DFT results

According to SevenNet-l3i5 (machine-learned potential), RbLiGeF6 [P312] (+3% biaxial strain in the (11-20) plane) has an atomic volume of 17 Å3/atom.
According to r²SCAN, ordered BaMg0.75Zn0.25 [P4/mmm] ((001)-plane biaxial strain: +2.4%) has an atomic volume of 40 Å3/atom.
According to r²SCAN, BaAu2HfSe4 [I222] has an atomic volume of 29 Å3/atom.
At the GGA-PBEsol level, AlIr2Cu21 [P2/m] shows an atomic volume of 12 Å3/atom.
At the GGA-PBEsol level, NbCu4 [R-3m] shows an atomic volume of 13 Å3/atom.
According to rVV10, Zr2I5F [Amm2] has an atomic volume of 37 Å3/atom.
At the HSE12 level, Ta3NbW2Ag2 [Pmm2] (at 3 gigapascals) shows an atomic volume of 17 Å3/atom.
According to GGA-PBEsol, ordered Sn0.5Ge0.5Se [C2/m] (-1% axial strain in the [0001] direction) has an atomic volume of 24 Å3/atom.
At the r2SCAN+D3(BJ) level, InGa7Se7S [P3m1] ((0001)-plane biaxial strain: +3%) shows an atomic volume of 26 Å3/atom.
According to vdW-DF2, GeC [P63/mmc] (-1.2% uniaxial strain along [0001]) has an atomic volume of 18 Å3/atom.
At the r2SCAN+SOC level, AuZnGa2 [Cmcm] shows an atomic volume of 17 Å3/atom.
At the rVV10 level, C16H48Ge4Ga2P2 [P-1] shows an atomic volume of 10 Å3/atom.
According to r²SCAN, Nb8Co4SnSb3 [Cm] has an atomic volume of 18 Å3/atom.
According to GFN1-xTB (tight binding), In5GaN5As [Cm] ((001)-plane biaxial strain: -2%) has an atomic volume of 17 Å3/atom.
At the PET-OMat-S (machine-learned potential) level, NiAg2CuSn2 [Immm] shows an atomic volume of 18 Å3/atom.
According to PET-OMAD-S (machine-learned potential), Ge2SnS3 [Pmmn] has an atomic volume of 21 Å3/atom.
At the vdW-DF-C09 level, CsH [Pm-3m] shows an atomic volume of 26 Å3/atom. In experiments on CsH (Fm-3m), the volume is 32.40 Å³/atom (diffraction).
According to r²SCAN, SrTaNO2 [Ima2] (-3% biaxial strain in the (001) plane) has an atomic volume of 13 Å3/atom.
At the GGA-PBEsol level, V15Fe [Cmmm] shows an atomic volume of 13 Å3/atom.
According to rigid-ion Morse (force field), ilmenite-type ZnTiO3 ((0001)-plane biaxial strain: +3%) has an atomic volume of 11 Å3/atom.
According to SOGGA11, CoCrF6 [R-3] has an atomic volume of 14 Å3/atom.
At the MACE-MPA-0+D3(BJ) (machine-learned potential) level, RbKCdO2 [I4mm] shows an atomic volume of 23 Å3/atom.
According to GGA-PBEsol, Zr2AgNi3In2 [P-4m2] (-3% axial strain in the [001] direction) has an atomic volume of 16 Å3/atom.
At the rev-vdW-DF2 level, CoCl2 [Fm-3m] (remark: not the ground state) shows an atomic volume of 18 Å3/atom. Measurements on CoCl2 (R-3m) find a volume of 21.09 Å³/atom (diffraction).
At the GGA-PBEsol level, ZrTi2GeO8 [Cm] (at 10 gigapascals) shows an atomic volume of 11 Å3/atom.
At the GGA-PBEsol level, SrAsH [R3m] shows an atomic volume of 21 Å3/atom.
At the LDA level, 6H-ZnS [P63mc] shows an atomic volume of 19 Å3/atom. Experiment gives ZnS (10-layer polytype, P63mc) a volume of 19.76 Å³/atom (diffraction).
According to PET-OMat-S (machine-learned potential), NbNi3 [R-3m] has an atomic volume of 12 Å3/atom. Experiment gives NbNi3 (Pmmn) a volume of 12.32 Å³/atom (diffraction).
According to WC, rutile VO2 [P42/mnm] (parallel magnetic moments) has an atomic volume of 10 Å3/atom. Measurements on VO2 (P42/mnm) find a volume of 9.77 Å³/atom (diffraction).
At the GGA-PBEsol level, GaSe2 [P1] (+1.6% axial strain in the [100] direction) shows an atomic volume of 24 Å3/atom.
At the r²SCAN level, Eu3SnZnTe5 [R3m] ((0001)-plane biaxial strain: -1.5%) shows an atomic volume of 32 Å3/atom.
According to GGA-PBEsol, TaNb6MoC4 [P3m1] has an atomic volume of 14 Å3/atom.